r2SCAN run on Sc4Au6CuAg [I4mm] finished: lowest zone-centre optic mode frequency (negative when imaginary) = 45.62 1/cm
PBEsol run on monoclinic ordered InSb0.75P0.25 [Cm], +2% uniaxial strain along [001] (remark: without LO-TO splitting) finished: highest Γ-point phonon frequency = 277 1/cm
LDA+SOC run on elpasolite InNaK2F6 finished: E_f = -2.9 eV per atom
LDA run on CaZrGeO5 [P-1] finished: E_f = -3.1 eV per atom
PBEsol run on trigonal MnLaAsO6 [P312], on the lattice of LaMnSbO6 finished: lowest zone-centre optic mode frequency (negative when imaginary) = 100.5 1/cm
rVV10 run on trigonal Al2Mg2Se5 [P-3m1] finished: volume per atom = 24 Å^3/atom
r2SCAN run on orthorhombic CuTa5 [Cmmm] (remark: without LO-TO splitting) finished: highest Γ-point phonon frequency = 185 1/cm
PBEsol run on WTiSiGe3 [Cm] finished: lowest zone-centre optic mode frequency (negative when imaginary) = 143.1 1/cm, λ = 0.257, 300 K electron mean free path = 11.52 nm
r2SCAN run on scheelite-type yttrium vanadate, -1% biaxial strain in the (100) plane finished: lattice constant c = 11.09 Å, ρ_calc = 4.831 g cm⁻³, average nearest-neighbor distance ⟨dNN⟩ = 1.825 Å, distance from vanadium to the closest atom in its first coordination shell = 1.717 Å, longest V bond length in the first coordination shell = 1.724 Å, lattice strain perpendicular to the (100) planes = 0.985 %; vs measured: unstrained YVO4 (I41/a): a = 5.032, c = 11.233 Å (powder, synchrotron X-ray diffraction); unstrained YVO4 (I41/amd): density = 4.22 g/cm³ (298 K)
r²SCAN+rVV10 run on tetragonal Co2LaSi2 [I4/mmm], on the lattice of LaOs2Si2 finished: net spin moment = 0.3 μ_B/atom
PBEsol+D3(BJ) run on tetragonal Cs2SF4Cl2 [I4/m] (remark: doubtful: it includes the strain energy of another functional's geometry) finished: E_f = -1.9 eV per atom
PBEsol run on orthorhombic PdGeTe [Pmn21] finished: K0 = 100 GPa
r²SCAN+D4 run on monoclinic HgBa2O2Br2 [C2/m], -1.2% uniaxial strain along [001] finished: computed minimum direct energy gap = 4.287 eV
GFN1-xTB (tight binding) run on tetragonal AlIn2P2As [I-4m2], -1.6% biaxial strain in the (001) plane finished: E_strain = 2.872 meV/atom, mean in-plane normal stress in the tension-positive convention = -1.178 GPa
PBEsol+D3(BJ) run on CsLiZnF6 [P312] finished: density of states within about 0.2 eV of the Fermi energy = 1.079 states/eV per atom
r2SCAN run on monoclinic yttrium pentaphosphide (YP5) [P21/m], -0.8% uniaxial strain along [010] finished: E_strain = 0.651 meV/atom, applied uniaxial stress (σ > 0 for tension) = -1.274 GPa